Computed values

According to r2SCAN meta-GGA, tetragonal BeClF [I-4] has a heat of formation of -2.5 eV per atom. At the r2SCAN meta-GGA level, Fe2AsP [P21/m] shows a heat of formation of -0.3 eV per atom. According to DFT (PBE), tetragonal lithium cobalt arsenide LiCoAs [P4/nmm] has a mass density of 5.45 g/cm3, an energy above the convex hull of competing phases of -37 meV per atom, a cohesive energy (E<sub>coh</sub>) of 3.70 eV per atom and a N(E<sub>F</sub>) of 0.84 per eV per atom. At the r2SCAN meta-GGA level, tetragonal TiTaRe intermetallic [I4mm] shows a charge-current spin polarization P<sub>j</sub> (majority spin positive) of 0.0 %. At the r2SCAN meta-GGA level, B2 NiIn shows a net spin moment of 0.0 Bohr magnetons per atom. At the HSE06 hybrid DFT level, SrI2 [Pbcn] shows a calculated direct gap E<sub>g</sub>^dir of 5.06 eV. According to r2SCAN meta-GGA, MgMnRhSn [I-4m2] has a net spin moment of 1.0 Bohr magnetons per atom. At the r2SCAN meta-GGA level, TiSnSb [Fddd] shows a heat of formation of -0.3 eV per atom. At the HSEsol level, tetragonal barium aluminum telluride BaAl<sub>2</sub>Te<sub>4</sub> [I422] shows a net spin moment of 0.0 Bohr magnetons per atom. At the r²SCAN+U level, tetragonal iron oxide Fe<sub>3</sub>O<sub>4</sub> [I4<sub>1</sub>/amd] shows a heat of formation of -1.6 eV per atom. Experiment gives Fe3O4 (α, Fd-3m) a formation enthalpy of -1118.4 kJ/mol, or -1.6559 eV/atom (298 K). According to r2SCAN meta-GGA, tetragonal titanium ruthenium iridium oxide TiRuIrO<sub>6</sub> [P4<sub>2</sub>nm] has a net spin moment of 0.1 Bohr magnetons per atom. According to HSE06 hybrid DFT, monoclinic CsLi<sub>2</sub>(OH)<sub>3</sub> [P2<sub>1</sub>/m] has a calculated direct gap E<sub>g</sub>^dir of 6.15 eV. At the r2SCAN meta-GGA level, Hf3TiGe2 [P42/mmc] shows a largest local moment of 0.90 μ_B, a μ<sub>0M</sub> of 0.00 T, a modulus of the electron spin polarization P(E<sub>F</sub>) of 0.0 % and a ferromagnetic stabilization energy relative to the lowest competing magnetic order of -80 meV per magnetic atom. According to r2SCAN meta-GGA, cubic Laves phase SrPd<sub>2</sub> [Fd-3m] has a rigidity modulus of 35 GPa and a tensile modulus of 93 GPa. According to DFT (PBE), hexagonal barium palladium selenide BaPdSe [P6<sub>3</sub>/mmc] has a heat of formation of -1.3 eV per atom. According to r2SCAN meta-GGA, cubic SiO<sub>2</sub> [I-43m] has a calculated band gap E<sub>g</sub> of 6.5 eV. When SiO2 (P3121) is measured, the band gap is 8.6 eV (XPS valence edge plus core-level electron energy loss onset). At the DFT (PBE) level, rhombohedral scandium nickel tin telluride Sc<sub>2</sub>Ni<sub>2</sub>SnTe [R3m] shows a mass density of 6.50 g/cm3, an energy above the convex hull of competing phases of 7 meV per atom and a cohesive energy (E<sub>coh</sub>) of 4.69 eV per atom. According to r²SCAN+rVV10, TlSBr7 [R3m] has a volume per atom of 50 A^3/atom. At the r²SCAN+rVV10 level, monoclinic thallium tin sulfide Tl<sub>2</sub>Sn<sub>2</sub>S<sub>3</sub> [C2/c] shows a volume per atom of 27 A^3/atom. At the DFT (PBE) level, hexagonal lanthanum scandium arsenide La<sub>3</sub>ScAs<sub>5</sub> [P6<sub>3</sub>/mcm] shows a volume per atom of 24 A^3/atom. At the r²SCAN+U level, tetragonal potassium manganese fluoride K<sub>5</sub>Mn<sub>3</sub>F<sub>12</sub> [P4/m] shows a net spin moment of 0.2 Bohr magnetons per atom. At the r²SCANh level, orthorhombic lithium magnesium phosphide LiMgP [Pnma] shows a calculated direct gap E<sub>g</sub>^dir of 2.36 eV, a mass density of 1.91 g/cm3 and an energy above the convex hull of competing phases of 12 meV per atom. According to r2SCAN meta-GGA, tetragonal manganese platinum oxide MnPtO<sub>4</sub> [I4<sub>1</sub>md] has a largest local moment of 2.40 μ_B, a μ<sub>0M</sub> of 0.00 T and a ferromagnetic stabilization energy relative to the lowest competing magnetic order of -31 meV per magnetic atom. At the HSE06 hybrid DFT level, orthorhombic Rb<sub>2</sub>AuBi intermetallic [Cmcm] shows a volume per atom of 40 A^3/atom.